First-principles data

Formula, Space group, Case, Method, Remark, Calculated direct band gap [eV], experiment
half-Heusler ScAuSn, F-43m, -, DFT-PBE, doubtful: the gap is so narrow that the bands may be crossed or inverted, 1.286, -
BiSbSe2Te, R3m, "sheet, 2 ML", HSE06@PBE, -, 0.965, "bulk BiSbSe2Te (tetradymite solid solution, R-3m): band gap = 0.3 eV (77 K, scanning tunneling spectroscopy)"
Rh2O3(II)-type indium sesquioxide, -, -, HSE06@PBE, -, 2.160, In2O3 (Ia-3): optical gap = 3.7 eV
orthorhombic bismuth triselenide, Pnma, "sheet, 1-layer", HSE06@PBE, -, 1.738, "Bi2Se3 (tetradymite-type, 2 quintuple layers, R-3m): optical gap = 0.8 eV (few layers, film, 2 layers, optical absorption)"
SnSb2Te4, R-3m, -, rSCAN, -, 0.205, -
BiSbSe3, R3m, "sheet, 1 layer", LDA (VWN), -, 1.028, -
GaAlBAs3, P3m1, "(11-20) face, 9.6 Å thick", DFT-PBE, -, 0.902, -
ScInN2, R-3m, "(11-20) surface, 6.5 Å film", DFT-PBEsol, -, 0.417, -
WMoSe3Te, Pmn2_1, -, PBE+D3(BJ), -, 0.901, -
ZnSiSb2, P3m1, "(11-20) face, 8.6 Å thick", DFT (LDA), doubtful: the gap is so narrow that the bands may be crossed or inverted, 0.412, -
AgCuCl2, P3m1, -, DFT-HSE06, -, 2.046, -
CsNaCl2, R-3m, "(11-20) surface, 4.4 Å film", SCAN, -, 5.304, -
CuI (cuprous iodide), P4/nmm, "sheet, 3 ML", PBE+D3(BJ), -, 1.687, bulk CuI (F-43m): band gap = 3.1 eV (approximate value)
CO2 (carbon dioxide), P3_121, "(0001) face, 7.7 Å thick", DFT-PBEsol, -, 5.583, -
ZrSnS4, P2/m, "sheet, 1-layer", DFT-r2SCAN, -, 1.285, -
Cd4As2S, P3m1, "(11-20) face, 6.7 Å thick", DFT-PBE, -, 1.215, -
zinc-blende cadmium(II) sulfide, -, "(1 1 0) face, 6.3 Å thick", DFT-PBE, -, 1.738, "bulk CdS (sphalerite, F-43m): band gap = 2.42 eV (298 K)"
LiSi2N3, Cmc2_1, "(1 1 0) face, 13.8 Å thick", LAK, -, 4.500, -
rock-salt scandium(III) nitride, -, "(0 0 1) face, 6.8 Å thick", HSE03, -, 1.008, "bulk ScN (rock-salt, Fm-3m): smallest direct gap = 2.1 eV"
SnSi5, P3m1, "(11-20) surface, 8.0 Å film, hydrogen-capped", PBE0, -, 2.482, -
LiInSe2, Pna21, "(010) surface, 4.3 Å film", PBE0@PBE, -, 3.900, "bulk LiInSe2 (orthorhombic, Pna21): band gap = 2.86 eV (direct)"
Sb6Se2Te7, C2/m, "sheet, 2 ML", DFT-HSE06, -, 0.753, -
Sb3GaSeS3Te2, Cm, -, HSE06@PBE, -, 0.847, -
beta-Ga2O3, C2/m, -, HSE06@PBE, -, 4.023, "smallest direct gap = 4.9 eV (β, ARPES)"
SiO2 (silicon(IV) oxide), P2_1, -, RPBE, -, 5.985, "SiO2 (P42/mnm): optical gap = 8.75 eV (single crystal, 290 K, optical absorption threshold)"
GaSb (gallium(III) antimonide), -, "(110) film, t ≈ 11 Å, outermost Sb atoms replaced with As", HSE06@PBE, -, 0.877, -
I-copper tungsten sulfide, I-42m, "sheet, 2 ML", DFT-PBE, -, 1.919, -
GaBAs2, R3m, "(11-20) face, 7.4 Å thick", HSE03, -, 1.533, -
alpha-aluminium oxide, -, "(0001) face, 8.7 Å thick", DFT-r2SCAN, -, 5.509, bulk Al2O3 (R-3c): band gap = 8.8 eV
TlI, Fm-3m, "(001) surface, 7.1 Å film", DFT-HSE06, -, 3.550, bulk TlI (Cmcm): band gap = 2.79 eV
PbSnO2, P4mm, -, HSE06@PBE, -, 2.495, -
β-TaNO, P2_1/c, "(0 0 1) face, 7.7 Å thick", PBE0@PBE, -, 3.849, "bulk TaNO (P21/c): smallest direct gap = 2.67 eV (powder, optical)"